Simulation summary

PET-OMAD-S (machine-learned potential) predicts that MgZr$_{6}$Al intermetallic (space group Cmmm) (P4/mmm configuration) has an atomic volume of 21.0 A^3/atom.
HSE06+D3 predicts that CS$_{2}$ (space group Pnma) (at p = 1.5 GPa) has an atomic volume of 24.0 A^3/atom.
rev-vdW-DF2 predicts that NbMo$_{3}$Se$_{6}$Te$_{2}$ (space group P3m1) (at p = 2 GPa) has an atomic volume of 21.1 A^3/atom.
PBEsol gives Ag$_{8}$In$_{3}$Sn intermetallic (space group R3m) an atomic volume of 19.5 A^3/atom.
GFN1-xTB (tight binding) predicts that Ag$_{5}$FCl$_{4}$ (space group I4/mmm) has an atomic volume of 21.9 A^3/atom.
In experiments on CO2 (Pa-3), the volume is 14.82 Å³/atom (150 K, diffraction). r²SCAN+D4 predicts that CO$_{2}$ (space group Pbcn) has an atomic volume of 14.3 A^3/atom.
r2SCAN predicts that TaPd$_{2}$Au intermetallic (space group I4/mmm) has an atomic volume of 15.8 A^3/atom.
r2SCAN predicts that SrZn$_{2}$Sn$_{2}$ intermetallic (space group P2$_{1}$/m) has an atomic volume of 24.3 A^3/atom.
optB88-vdW predicts that Ag$_{5}$Li$_{3}$ intermetallic (space group P4/mmm) (-0.5% equibiaxial strain in (110)) has an atomic volume of 17.5 A^3/atom.
PBEsol predicts that LiZrCoPb intermetallic (space group F$\bar{4}$3m) has an atomic volume of 15.7 A^3/atom.
r2SCAN gives the titanium chromium nitride Ti$_{2}$Cr$_{2}$N$_{3}$ (space group I4/mmm) an atomic volume of 9.7 A^3/atom.
Measurements on unstrained Cu2HfTe3 (C2/m) find a volume of 24.42 Å³/atom (diffraction). r2SCAN gives the copper hafnium telluride Cu$_{2}$HfTe$_{3}$ (space group C2/m) (uniaxial strain ε = -1.2% along [100]) an atomic volume of 24.9 A^3/atom.
PET-OMAD-S+D3(BJ) (machine-learned potential) gives AlAsSiS (space group P3m1) (-1% equibiaxial strain in (0001)) an atomic volume of 20.4 A^3/atom.
PBEsol predicts that Ge$_{7}$S$_{2}$SeTe$_{4}$ (space group R3m) has an atomic volume of 23.5 A^3/atom.
MACE-MPA-0 (machine-learned potential) predicts that HfTi$_{3}$C$_{2}$N$_{2}$ (space group Pmmm) (-1% equibiaxial strain in (001)) has an atomic volume of 10.3 A^3/atom.
SCAN gives MgZr3P (space group Pm-3m) an atomic volume of 23.5 A^3/atom.